Calculated properties

formula & space group & case & method & remark & result & lab value \\
\hline
HfZr4C4O & I4/mmm & - & r2SCAN & - & atomic volume 12.8 Å3/atom & - \\
MgIr$_2$O$_6$ & P4$_2$/mnm & - & MACE-MPA-0 (machine-learned potential) & - & lowest zone-center optical phonon frequency (negative if imaginary) 81.27 cm-1 & - \\
KGaTe$_2$ & Cccm & - & HSE06 & - & E$_{form}$ -0.76 eV/atom & - \\
Co7PtNi2 & P3m1 & - & PBEsol & - & E$_{form}$ 0.04 eV/atom & - \\
CdHg$_5$S$_2$Te$_4$ & P3m1 & - & r2SCAN & - & isotropic shear modulus μ (Hill approximation) 13.51 GPa; VRH Young's modulus 36.72 GPa; stiffness matrix element C11 66.01 GPa; stiffness matrix element C12 33.72 GPa; stiffness matrix element C13 29.73 GPa; stiffness matrix element C33 73.11 GPa & - \\
Ti$_2$S$_2$SeTe & Cm & - & rev-vdW-DF2 & - & E$_{form}$ -1.22 eV/atom & - \\
TiMn$_2$Se$_6$ & P-3m1 & - & HSE06 & - & maximum spin magnetic moment on a single atom 3.720 μB & - \\
Tl$_2$SnH$_5$F & I4mm & - & PBEsol & - & median optical transition energy 4.901 eV & - \\
YCo$_2$As$_2$ & I4/mmm & - & PBEsol & - & a-axis length 3.937 angstrom; lattice parameter c 9.876 angstrom; density ρ 7.737 g/cm3; average nearest-neighbour interatomic distance 2.450 angstrom & - \\
SrZrTeO6 & P312 & at 6 GPa & DD-r²SCANH & - & calculated VBM–CBM gap 6.08 eV & - \\
MnCoGe & I4mm & - & PBEsol & - & longitudinal sound velocity v$_l$ (polycrystalline) 5.357 km s⁻¹; S-wave velocity of the polycrystalline material 2.649 km s⁻¹; Debye temperature (elastic) 390.9 K & - \\
HfVCoSi2 & I-4m2 & - & PBEsol & without LO-TO splitting & maximum zone-center phonon frequency (no LO-TO splitting) 534 cm-1 & - \\
C$_3$BrN & P2$_1$/m & - & vdW-DF-C09 & - & atomic volume 17.2 Å3/atom & - \\
C14H14Cl2N2OCd & P-1 & - & HSE06+D3 & - & density ρ 1.781 g/cm3; average nearest-neighbour interatomic distance 1.250 angstrom; a-axis length 7.883 angstrom; unit-cell parameter b 9.257 angstrom; lattice parameter c 10.54 angstrom; mean bond length between the Cd site and its 4 nearest neighbours 2.356 angstrom & a = 8.076, b = 9.357, c = 10.544 Å (single crystal, 293 K, single-crystal X-ray diffraction, on the paper's own axes) \\
Tl$_2$VSCl$_5$ & I4mm & at the lattice parameters of Tl$_2$TaSCl$_5$ & LDA & - & calculated smallest direct gap 0.791 eV & - \\
MgZnSnO$_4$ & Cm & - & MACE-MPA-0+D3(BJ) (machine-learned potential) & - & isotropic shear modulus μ (Hill approximation) 49.36 GPa; VRH Young's modulus 132.4 GPa; ν$_{VRH}$ 0.341; longitudinal sound velocity v$_l$ (polycrystalline) 6.396 km s⁻¹; S-wave velocity of the polycrystalline material 3.140 km s⁻¹; Debye temperature (elastic) 447.5 K & - \\
Fe$_3$Co$_4$Ni$_3$ & P3m1 & - & MACE-MPA-0 (machine-learned potential) & - & E$_{form}$ 0.05 eV/atom & - \\
Sn$_3$Cd$_3$STe$_5$ & Cm & - & r2SCAN & - & E$_{form}$ -0.35 eV/atom & - \\
Cd2Mg6S5Te3 & P3m1 & +0.5% biaxial strain in the (0001) plane & SevenNet-0 (machine-learned potential) & - & ΔE vs. the undeformed cell 0.329 meV atom⁻¹; average in-plane stress (tensile positive) 0.381 GPa & - \\
TaRh & Cmmm & - & r2SCAN & - & density ρ 14.92 g/cm3; average nearest-neighbour interatomic distance 2.730 angstrom; a-axis length 6.543 angstrom; unit-cell parameter b 6.774 angstrom; lattice parameter c 2.850 angstrom; mean bond length between the Ta site and its 11 nearest neighbours 2.795 angstrom & - \\
carbon dioxide (CO$_2$) & Pa-3 & at 2 gigapascals & rev-vdW-DF2 & doubtful & directionally averaged hole effective mass (harmonic mean) 3.688 m0 & - \\
Pd$_3$P$_2$O$_8$ & P-1 & - & r2SCAN & - & atomic volume 13.7 Å3/atom & - \\
rock-salt CdS & Fm-3m & -3% biaxial strain in the (110) plane & SevenNet-l3i5+D3(BJ) (machine-learned potential) & - & atomic volume 19.4 Å3/atom & unstrained CdS (F-43m): volume = 24.81 Å³/atom (diffraction) \\
Sc$_5$TiRu$_8$In$_2$ & P2/m & - & N12 & - & average DOS within approximately ±0.4 eV of the Fermi level 0.842 states/eV per atom & - \\